First-principles data

[PBEsol] BaGe2Si2 [P-3m1]: compression modulus = 53 GPa
[PBEsol] Sc2CrN3 [I4/mmm] (remark: not the ground state): magnetic moment = 0.45 Bohr magnetons per atom
[HSE06] ErMg2 [Fd-3m, cubic] (remark: doubtful): mean atomic volume = 25.7 Å³/atom [observed: ErMg2 (P63/mmc): volume 25.20 Å³/atom (diffraction)]
[PET-OMAD-S (machine-learned potential)] Al4CuIr2 [R-3m, rhombohedral]: second-order elastic constant C44 = 34.39 GPa, VRH Poisson's ratio = 0.351, isotropic aggregate VP = 4.999 km s⁻¹, transverse sound velocity vt of the polycrystalline aggregate = 2.394 km s⁻¹, Debye temperature derived from elastic moduli = 328.3 K
[PET-MAD-S 1.6 (machine-learned potential)] Al6As5Sb [P3m1, trigonal]: formation energy from the elements = -0.53 eV atom⁻¹
[HSE12] Al2AsS3Sc2 [Imm2, orthorhombic]: calculated energy band gap = 0.00 eV
[r2SCAN] NdOs2Al2B [P4/mmm]: DOS within ~0.2 eV of EF = 0.990 states/eV per atom, degree of spin polarisation around EF = 65.44 %, largest local spin magnetic moment μ_spin = 3.013 μB
[HSE06] CaGaMgSr [F-43m, cubic]: minimum optical phonon frequency ω_min at the Γ point (imaginary modes negative) = 78.26 cm-1
[HSE06] CoLaP [I41md, tetragonal], under biaxial strain of -0.8% in the (001) plane: minimum optical phonon frequency ω_min at the Γ point (imaginary modes negative) = 83.57 cm-1
[HSE06] AuCa2Co3 [R-3m, rhombohedral], under biaxial strain of +1% in the (10-10) plane: mean atomic volume = 18.8 Å³/atom
[HSE06] AgAu2Lu3Pd6 [C2/m, monoclinic]: formation energy from the elements = -0.97 eV atom⁻¹
[PBEsol] CdK2Se4Si [I-42m, tetragonal]: formation energy from the elements = -0.72 eV atom⁻¹